First-principles data

compound; symmetry; case; experiment; method; remark; result
bismuth gold oxide BiAuO2; Cmcm; -; -; a fit to the RPA's screening (on r²SCAN's bands); -; inverse screening radius 1.23 Å⁻¹
MgCd2Se2S; Cmc21; -; -; a fit to the RPA's screening (on r²SCAN's bands); -; inverse screening radius 1.19 Å⁻¹
CuZn15Sn16Sb32; P-4; -; -; HSEsol; -; E_form -0.1 eV per atom
PrPtSi; I41md; -; -; r²SCAN; -; mean atomic volume 22 Å3/atom
Ta6Cr3Co3C2; Imm2; -; -; r²SCAN; -; E_form -0.3 eV per atom
Cs2NaSbCl6 double perovskite; -; -; -; derived from HSE06, and from the study of self-trapping (r²SCAN+rVV10, with the carrier's self-interaction removed), with any spin-orbit correction; -; theoretical energy gap, corrected for any spin-orbit coupling, minus the depth of the self-trapped hole (STH) state measured from the VBM 1.97 eV
palladium silicide PdSi; P4/nmm; -; PdSi (Pnma): density = 7.69 g/cm³; r²SCAN; -; "crystallographic density Dx 7.86 g cm⁻³; E_hull (compound itself excluded from the hull) 60 meV atom⁻¹; E_coh 4.84 eV per atom; DOS at EF 0.23 per eV per atom"
Sc2Ge2O7; Fd-3m; -; -; HSEsol; -; E_form -2.8 eV per atom
La2AuZn3 intermetallic; Fmmm; (111)-oriented surface; -; RPBE; -; non-dissociative NH3 adsorption energy with the RPBE functional -0.57 eV
LiInTeS; I212121; -; -; HSE; -; theoretical direct band gap 2.48 eV
KBS2; R-3c; -; volume = 24.41 Å³/atom (diffraction); r²SCAN+rVV10; -; mean atomic volume 24 Å3/atom
Cu2ZnSiTe3S; Cm; Sb on Te's site; -; the study of a defect (r²SCAN, against HSE06's band edges); -; defect formation energy E_f (EF at midgap, most favorable chemical potentials) 0.80 eV
Sr3Ta4O12; Im-3; -; -; r²SCAN+rVV10; -; "area-averaged γ of the equilibrium crystal shape (ECS) 1.49 J m-2; flatness of the minimum-surface-energy crystal shape 1; elongation of the equilibrium morphology 1; equilibrium morphology sphericity 0.95; formation energy ΔEf for a 5 nm crystallite -3.117 eV per atom"
CH2; Pnma; -; -; DD-r²SCANH; -; theoretical energy gap 10.0 eV
iron titanium oxide Fe4Ti2O9; P1; -; -; r²SCAN+U; -; B0 192 GPa
scandium zirconium germanide Sc2Zr3Ge4; P21/c; (11-3)-oriented surface; -; GGA-PBEsol; -; workfunction 3.7 eV
dysprosium nickel phosphide DyNi2P2; I4/mmm; (103)-oriented surface, non-spin-polarized; -; r²SCAN; -; E_surf 1.1 J m-2
Sc6N5; C2/m; -; -; DFT-LDA; -; B0 187 GPa
Ag3GeTe4 (102); I-42m; -; -; r²SCAN+rVV10; -; E_surf 0.3 J m-2
Nb12InSn3 intermetallic; Pmmm; (100)-oriented surface; -; GGA-PBEsol; -; E_surf 2.2 J m-2
telluronevskite (Bi3TeSe2); -; temperature: 300; -; a constant relaxation time in r²SCAN with spin-orbit coupling; -; undoped Seebeck coefficient at 300 K -20 μV K⁻¹
Pb2TmSbO6 (01-12); R-3; -; -; r²SCAN; 4f levels left out; "electron affinity (semilocal DFT) 2.00 eV; IE (semilocal DFT) 5.37 eV"
zinc titanium niobium oxide ZnTiNb2O8; C2/c; -; -; r²SCAN; -; B0 180 GPa
Cu2CdO4; I41/a; -; -; a search for hops corrected in HSE06 (with a learned potential, which alone relaxed some or all structures); -; O vacancy migration barrier along the lowest-energy path (HSE06) 1.50 eV
Pb16Tm7LuSb8O48 (100); C2; -; -; r²SCAN; -; E_surf 0.8 J m-2
Co32Ge8Si24B; Cm; no spin; -; r²SCAN; -; mean atomic volume 12 Å3/atom
radium strontium oxide RaSrO2; R-3m; -; -; r²SCAN; -; "crystallographic density Dx 7.11 g cm⁻³; E_hull (compound itself excluded from the hull) 49 meV atom⁻¹; E_coh 4.94 eV per atom"
RaMo(AsO4)2; C2/m; -; -; r²SCAN+U; -; "shear modulus G 32 GPa; modulus of elasticity in tension 81 GPa"
scandium iridium germanide Sc3Ir2Ge3; Cmcm; -; -; r²SCAN; -; theoretical energy gap 0.0 eV
CaAg2Se2; P-3m1; -; -; rev-vdW-DF2; -; mean atomic volume 23 Å3/atom
Ce2NiGa12; P4/nbm; -; volume = 18.83 Å³/atom (298 K, diffraction); r²SCAN; -; mean atomic volume 19 Å3/atom
BaSr2(PO4)2; R-3m; -; -; r²SCAN; -; E_form -3.1 eV per atom